HfGeTe$_4$ [Cmc2$_1$] was studied in r2SCAN+rVV10 (remark: without LO-TO splitting), where its highest Γ-point phonon frequency equals 229 cm-1. As measured, HfGeTe4 (Cmc21) has a highest zone-centre phonon of 229.3 cm⁻¹ (single crystal, polarized Raman). Within r2SCAN+rVV10, M-type yttrium tantalate (remark: without LO-TO splitting) is found to have a highest Γ-point phonon frequency of 824 cm-1. When YTaO4 (C2/c) is measured, the highest zone-centre phonon is 825 cm⁻¹ (powder, Raman at room temperature). Within r2SCAN+rVV10, silver dicyanamide (AgC$_2$N$_3$) [Cmcm] (remark: without LO-TO splitting) is found to have a highest Γ-point phonon frequency of 2389 cm-1. Within r²SCAN, Na2BaUOS4 [Imm2] (remark: without LO-TO splitting) is found to have a highest Γ-point phonon frequency of 384 cm-1. Within r²SCAN, lutetium niobate (LuNbO$_4$) [I4$_1$/amd] (remark: without LO-TO splitting) is found to have a highest Γ-point phonon frequency of 917 cm-1. Within r²SCAN, NaAuS$_2$ [P4/mbm] (remark: without LO-TO splitting) is found to have a highest Γ-point phonon frequency of 335 cm-1. CuInSi2As4 [I-4] was studied in r2SCAN+rVV10 (remark: without LO-TO splitting), where its highest Γ-point phonon frequency equals 403 cm-1. RbCl$_3$ [Pnma] was studied in r2SCAN+rVV10 (remark: without LO-TO splitting), where its highest Γ-point phonon frequency equals 332 cm-1. Within r2SCAN+D4, Y4O5Cl2 [R-3m] (remark: without LO-TO splitting) is found to have a highest Γ-point phonon frequency of 572 cm-1. Within r2SCAN+rVV10, RbLiPb$_2$Te$_3$ [P$\bar{6}$m2] (remark: without LO-TO splitting) is found to have a highest Γ-point phonon frequency of 355 cm-1. Within r²SCAN, Cs$_2$LiAsO$_4$ [Cmc2$_1$] (remark: without LO-TO splitting) is found to have a highest Γ-point phonon frequency of 845 cm-1. Within r2SCAN+rVV10, K$_2$Li$_2$Be$_3$F$_{10}$ [P2$_1$2$_1$2] (remark: without LO-TO splitting) is found to have a highest Γ-point phonon frequency of 965 cm-1. Within r2SCAN+rVV10, KGe$_5$As$_5$P$_2$ [C2/m] (remark: without LO-TO splitting) is found to have a highest Γ-point phonon frequency of 369 cm-1. RbCuO [Cmcm] was studied in r2SCAN+rVV10 (remark: without LO-TO splitting), where its highest Γ-point phonon frequency equals 634 cm-1. Within r²SCAN, beta-lithium orthotantalate [C2/c] (remark: without LO-TO splitting) is found to have a highest Γ-point phonon frequency of 808 cm-1. Ra$_2$ZnTeO$_6$ [Fm$\bar{3}$m] was studied in r²SCAN (remark: without LO-TO splitting), where its highest Γ-point phonon frequency equals 657 cm-1. Within r2SCAN+rVV10, Cs$_2$GeCl$_4$ [Fmm2] (remark: without LO-TO splitting) is found to have a highest Γ-point phonon frequency of 209 cm-1. PbCdCl4 [I41/a] was studied in r2SCAN+rVV10 (remark: without LO-TO splitting), where its highest Γ-point phonon frequency equals 267 cm-1. Within r2SCAN+rVV10, CaSnTe$_2$ [R$\bar{3}$m] (remark: without LO-TO splitting) is found to have a highest Γ-point phonon frequency of 186 cm-1. GeSi$_2$O$_6$ [C2] was studied in r²SCAN (remark: without LO-TO splitting), where its highest Γ-point phonon frequency equals 1120 cm-1. Within HSE06, K2(ClF4)(HF2) [C2/m] (remark: without LO-TO splitting) is found to have a highest Γ-point phonon frequency of 1397 cm-1. Within HSE06, Ca(SCN)2 [C2/c] (remark: without LO-TO splitting) is found to have a highest Γ-point phonon frequency of 2132 cm-1. Within r²SCAN, half-Heusler ScNiSb [F-43m] (remark: without LO-TO splitting) is found to have a highest Γ-point phonon frequency of 244 cm-1. orthorhombic barium chloride [Pnma] was studied in r2SCAN+rVV10 (remark: without LO-TO splitting), where its highest Γ-point phonon frequency equals 211 cm-1. Within r2SCAN+rVV10, GaTeCl [Pnnm] (remark: without LO-TO splitting) is found to have a highest Γ-point phonon frequency of 369 cm-1. antifluorite distrontium silicide was studied in HSE06 (remark: without LO-TO splitting), where its highest Γ-point phonon frequency equals 184 cm-1. Ba$_2$LaSbO$_6$ [R$\bar{3}$] was studied in PBEsol (remark: without LO-TO splitting), where its highest Γ-point phonon frequency equals 699 cm-1. Sr$_4$Bi$_2$O [I4mm] was studied in r2SCAN+rVV10 (remark: without LO-TO splitting), where its highest Γ-point phonon frequency equals 287 cm-1. Nd$_2$Ti$_3$O$_9$ [C2/m] was studied in PBEsol (remark: without LO-TO splitting), where its highest Γ-point phonon frequency equals 929 cm-1. Within r²SCAN, fresnoite (Ba$_2$TiSi$_2$O$_8$) (remark: without LO-TO splitting) is found to have a highest Γ-point phonon frequency of 1037 cm-1. Within r²SCAN, La$_2$(CN$_2$)NCl [Cmmm] (remark: without LO-TO splitting) is found to have a highest Γ-point phonon frequency of 2091 cm-1. Within r²SCAN, LiNdTi$_2$O$_6$ [R3] (remark: without LO-TO splitting) is found to have a highest Γ-point phonon frequency of 830 cm-1.